Simulation summary

When 36H-SiC (P3m1, #156) (+1.5% uniaxial strain along [0001]) is calculated with GGA-PBEsol, the volume is 10 Å³ per atom. In experiments on unstrained SiC (P3m1), the volume is 10.33 Å³/atom (diffraction).